First-principles data

Calculations on the (110) surface plane of gamma-copper(I) bromide (slab thickness = 10.1 Å) with HSE06 yield a calculated minimum vertical band gap of 2.521 eV. Experimentally, bulk CuBr (F-43m) has a band gap of 3.0 eV. With HSE06, we obtain for a sheet of Sb2SeTe2 [R3m] (3L) a calculated minimum vertical band gap of 0.246 eV. As measured, bulk Sb2SeTe2 (alloy, R-3m) has a band gap of 0.24 eV (300 K, infrared transmission). With HSE06@PBE, we obtain for the (010) surface plane of BiSbSeTe2 [Cm] (slab thickness = 4.2 Å) a calculated minimum vertical band gap of 1.786 eV. With rev-vdW-DF2, we obtain for a sheet of lithium hydroxide (LiOH) [P4/nmm] (2L) a calculated minimum vertical band gap of 3.631 eV. With LDA, we obtain for thortveitite-type cadmium pyroarsenate a calculated minimum vertical band gap of 1.898 eV. Calculations on rock-salt scandium nitride [Fm-3m] with revPBE (remark: doubtful: the gap is so narrow that the bands may be crossed or inverted) yield a calculated minimum vertical band gap of 0.968 eV. Measurements on it find a smallest direct gap of 2.1 eV (rock-salt). With HSE06@PBE, we obtain for In2AlP3 [Imm2] a calculated minimum vertical band gap of 2.121 eV. With r²SCAN, we obtain for InAl2Sb3 [I-4m2] a calculated minimum vertical band gap of 1.234 eV. With PBE0@PBE, we obtain for the (010) surface plane of CdHgZnS3 [Imm2] (slab thickness = 4.0 Å) a calculated minimum vertical band gap of 3.463 eV. Calculations on the (010) surface plane of Mg2SnS3 [Immm] (slab thickness = 13.7 Å) with HSE06 yield a calculated minimum vertical band gap of 1.613 eV. With r²SCAN, we obtain for the (110) surface plane of zinc-blende mercury selenide [F-43m] (slab thickness = 10.9 Å) a calculated minimum vertical band gap of 0.530 eV. Experiment gives bulk HgSe (F-43m) a band gap of 0.0 eV (zero-gap material). With PBE, we obtain for the (11-20) surface plane of SnPbGe2 [P3m1] (slab thickness = 8.9 Å) a calculated minimum vertical band gap of 0.526 eV. With PBE0@PBE, we obtain for the (100) surface of GeSiO4 [Pmn21] (7.0 Å film) a calculated minimum vertical band gap of 3.667 eV. Calculations on a sheet of CdI2-type tin diselenide (2L) with HSEsol yield a calculated minimum vertical band gap of 1.528 eV. In the lab, bulk SnSe2 (CdI2 type, P-3m1) shows a smallest direct gap of 1.62 eV (single crystal, 300 K, forbidden direct transitions, optical absorption edge). With LDA, we obtain for the (11-20) surface plane of AuAlTe2 [P3m1] (slab thickness = 4.4 Å) a calculated minimum vertical band gap of 2.114 eV. Calculations on ordered MoS1.5Se0.5 [Pm] with SCAN yield a calculated minimum vertical band gap of 1.676 eV. Calculations on the (010) surface plane of PbZnS2 [Cm] (slab thickness = 7.6 Å) with PBE0@PBE (remark: doubtful: the cells may differ in a second way, such as a distortion that only some of them made, so their differences needn't come from the stated change) yield a calculated minimum vertical band gap of 3.640 eV. With PBE, we obtain for a sheet of Hf3S4Se2 [Cm] (2 layers) a calculated minimum vertical band gap of 0.844 eV. Calculations on a (111) film of rubidium sulfide (Rb2S) (~9 Å thick, outermost Rb replaced by Cs) with HSE06@PBE yield a calculated minimum vertical band gap of 2.625 eV. With HSE06@PBE, we obtain for the (100) surface plane of ordered Ga0.2Al0.8P [I-4] (slab thickness = 4.3 Å) a calculated minimum vertical band gap of 1.275 eV. With optB88-vdW, we obtain for the (11-20) surface of Ga5PAs4 [R3m] (4.0 Å film) a calculated minimum vertical band gap of 1.845 eV. When bulk GaP0.2As0.8 (alloy, F-43m) is measured, the band gap is 1.65 eV (300 K, direct, electroreflectance). With rev-vdW-DF2, we obtain for a sheet of ordered GeS0.5Se0.5 [Pmc21] (2L) a calculated minimum vertical band gap of 1.254 eV. Measurements on bulk GeS0.5Se0.5 (alloy, Pnma) find a smallest direct gap of 1.38 eV (polarised absorption and photoreflectance). Calculations on YScInN3 [Imm2] with PBE yield a calculated minimum vertical band gap of 1.529 eV. With PBEsol, we obtain for the (001) surface plane of germanium (Ge) (4.3 Å thick hydrogen-passivated film) a calculated minimum vertical band gap of 2.165 eV.